Formula  Symmetry  Case  experiment  Functional  Result
orthorhombic YZnGa  Imm2, No. 44  -2% uniaxial deformation along [001]  -  r2SCAN  density of states within about 0.2 eV of the Fermi level 0.569 states/eV per atom
FeCo3N  Pm-3m  -1.2% uniaxial strain along [110]  -  PBEsol  density of states within about 0.2 eV of the Fermi level 0.806 states/eV per atom; spin polarisation near the Fermi level -68.26 %; largest spin moment on one atom 3.032 μB; magnetocrystalline anisotropy (positive for an easy axis) -0.005 meV/atom; magnetocrystalline anisotropy per volume (positive for an easy axis) -0.075 MJ/m³; orbital moment of the most magnetic element 0.078 μB
hcp Ni  P63/mmc  -2% biaxial strain in the (10-10) plane  unstrained Ni (Fm-3m): ordered moment 0.6 μB (for Ni, reduced to saturation at 0 K)  PBEsol  density of states within about 0.2 eV of the Fermi level 2.000 states/eV per atom; mean Fermi velocity 1.922 10⁵ m/s; spin polarisation near the Fermi level -83.09 %; largest spin moment on one atom 0.594 μB; energy relative to the unstrained cell 10.70 meV/atom; mean in-plane stress, positive in tension -8.058 GPa
tetragonal Hg2PoTe  P4/mmm, No. 123  +1% uniaxial deformation along [110]  -  MS-B86bl  density of states within about 0.2 eV of the Fermi level 0.582 states/eV per atom; mean Fermi velocity 8.379 10⁵ m/s; energy relative to the unstrained cell 0.794 meV/atom; uniaxial stress, positive in tension 0.815 GPa